Q: What does r2SCAN meta-GGA give for InAl5N6 (P31m)?
A: The static dielectric constant is 9.

Task: estimate the r2SCAN meta-GGA result for Cs2TeO4 (I4/mmm) (remark: doubtful: two programs disagree under PBEsol).
Answer: static dielectric constant 20

Q: What does r2SCAN meta-GGA give for In6WO12 (R-3)?
A: The static dielectric constant is 35.

Task: estimate the r2SCAN meta-GGA result for Cs3Ag3As2 (R-3m) (on the lattice of Cs3Ag3P2).
Answer: static dielectric constant 11

Task: estimate the r2SCAN meta-GGA result for ilmenite-type ZnSnO3 (R-3).
Answer: static dielectric constant 14

Task: estimate the DFT (PBEsol) result for YScIn2N4 (P4mm) (remark: doubtful: two programs disagree under PBEsol).
Answer: static dielectric constant 91

Task: estimate the r2SCAN meta-GGA result for MgO2 (Pa-3).
Answer: static dielectric constant 6

Q: What does DFT (PBEsol) give for BaSiF6 (Fm-3m)?
A: The static dielectric constant is 5.

Q: What does r2SCAN meta-GGA give for MgZn3Ge2O8 (R-3m)?
A: The static dielectric constant is 11.

Q: What does r2SCAN meta-GGA give for RbMgInBr6 (P312) (on the lattice of RbCdInBr6)?
A: The static dielectric constant is 6.

Q: What does DFT (PBEsol) give for Ga2AlP2As (P3m1)?
A: The static dielectric constant is 13.

Task: estimate the r2SCAN meta-GGA result for Al2TeSe4 (I4/m) (-2% uniaxial strain along [110]).
Answer: static dielectric constant 17

Q: What does r2SCAN meta-GGA give for CaHN (Pnma) (on the lattice of SrHN)?
A: The static dielectric constant is 52.

Task: estimate the DFT (PBEsol) result for GaAl5PAs5 (P3m1) (+2.4% biaxial strain in the (0001) plane, other dimensions held) (remark: doubtful).
Answer: static dielectric constant 12

Q: What does r2SCAN meta-GGA give for pyrite-type CdO2 (-1.2% biaxial strain in the (110) plane)?
A: The static dielectric constant is 9.

Task: estimate the r2SCAN meta-GGA result for LaInTe2 (R3m) (+2% uniaxial strain along [11-20], other dimensions held).
Answer: static dielectric constant 30

Q: What does r2SCAN meta-GGA give for NaLiCdTiO4 (I-4) (+1.5% biaxial strain in the (001) plane)?
A: The static dielectric constant is 8.

Task: estimate the r2SCAN+D3(BJ)-ATM result for MgHgS2 (Pmc21).
Answer: static dielectric constant 11

Q: What does DFT (PBEsol) give for K2MgTiTe4 (I-42m) (remark: doubtful)?
A: The static dielectric constant is 11.

Task: estimate the r2SCAN meta-GGA result for Li3NbO4 (I-42m).
Answer: static dielectric constant 6
Experiment gives Li3NbO4 (I-43m) a static permittivity of 15.8 (ceramic, at microwave frequency, sintered at 930 C for 2 h).

Task: estimate the DFT (PBEsol) result for Cu4TiTe4 (I-42m) (at 8 GPa) (remark: doubtful).
Answer: static dielectric constant 15

Q: What does r2SCAN meta-GGA give for scheelite-type YVO4 (-2% biaxial strain in the (100) plane)?
A: The static dielectric constant is 15.
Measurements on unstrained YVO4 (I41/amd) find a static permittivity of 11.03 (polycrystal, microwave TE01δ resonator).

Task: estimate the r2SCAN meta-GGA result for Y3CuSnS7 (P63).
Answer: static dielectric constant 15

Task: estimate the DFT (PBEsol) result for rhombohedral BaTiO3 (+0.75% uniaxial strain along [11-20]).
Answer: static dielectric constant 73
Experimentally, unstrained BaTiO3 (trigonal, R3m) has a static permittivity of 500 (173 to 203 K, approximate, below 1e8 Hz).

Task: estimate the r2SCAN meta-GGA result for K2SrI4 (C2/m).
Answer: static dielectric constant 6

Q: What does DFT (PBEsol) give for BaK2HfSe3S (P1)?
A: The static dielectric constant is 11.

Q: What does DFT (PBEsol) give for AuBiF4 (I41/amd)?
A: The static dielectric constant is 28.

Task: estimate the DFT (PBEsol) result for SrCaF4 (I41/amd).
Answer: static dielectric constant 8

Q: What does PBEsol+D3(BJ) give for cubic GaN?
A: The static dielectric constant is 10.
As measured, it has a static permittivity of 9.3 (zincblende).

Task: estimate the r2SCAN meta-GGA result for Mg2HgZn2Se5 (I-4m2).
Answer: static dielectric constant 11

Task: estimate the r2SCAN meta-GGA result for KAlSiO4 (I-4) (+2.4% biaxial strain in the (110) plane).
Answer: static dielectric constant 6

Q: What does DFT (PBEsol) give for SrLa2ZrO6 (R3)?
A: The static dielectric constant is 19.